Benchmark for inverse perovskite La3InN

### Volume
| source | value | notes |
|---|---|---|
| r2SCAN meta-GGA | 27.16 Å³/atom | calculated |
| SCAN | 26.84 Å³/atom | calculated |
| TM | 26.55 Å³/atom | calculated |
| DFT-LDA | 25.31 Å³/atom | calculated |
| HSE06 hybrid DFT | 27.08 Å³/atom | calculated |
| CHGNet 0.3.0 (machine-learned potential) | 27.36 Å³/atom | calculated |
| SevenNet-l3i5 (machine-learned potential) | 27.2 Å³/atom | calculated |
| MACE-MPA-0 (machine-learned potential) | 26.78 Å³/atom | calculated |
| optB88-vdW | 27.59 Å³/atom | calculated |
| rev-vdW-DF2 | 27.3 Å³/atom | calculated |
| HISS | 27.13 Å³/atom | calculated |
| r2SCAN+rVV10 | 26.81 Å³/atom | calculated |
| GGA-PBE | 27.18 Å³/atom | calculated |
| GGA-PBEsol | 25.97 Å³/atom | calculated |
| experiment | 26.96 Å³/atom | diffraction |

### Lattice constant a
| source | value | notes |
|---|---|---|
| GGA-PBEsol | 5.064 Å | calculated |
| r2SCAN meta-GGA | 5.138 Å | calculated |
| GGA-PBE | 5.138 Å | calculated |
| experiment | 5.128 Å | diffraction |
| experiment | 5.129 Å | powder X-ray diffraction |
| experiment | 5.102 Å | single crystal, single-crystal diffraction |
| experiment | 5.11 Å | experimental value quoted from Zhao et al. |

### Density
| source | value | notes |
|---|---|---|
| GGA-PBEsol | 6.976 g/cm³ | calculated |
| r2SCAN meta-GGA | 6.67 g/cm³ | calculated |
| r2SCAN+rVV10 | 6.76 g/cm³ | calculated |
| GGA-PBE | 6.67 g/cm³ | calculated |
| experiment | 6.821 g/cm³ | cubic, calculated from X-ray lattice parameter |